delafossite AgInO2 [R-3m], +2.4% shear strain between [11-20] and [0001]; PBEsol; calculated Eg (direct): 0.999 eV; vs measured: unstrained AgInO2 (3-layer polytype, R-3m): smallest direct gap = 3.0 eV (powder, diffuse reflectance)
Hg3MgSTe3 [R3m]; PBE0-1/3; calculated Eg (direct): 1.200 eV